First-principles data

InGaO3 [R-3] was studied in GGA-PBEsol, where its atomic volume equals 11 Å³ per atom. As measured, InGaO3 (P63/mmc) has a volume of 11.42 Å³/atom (diffraction).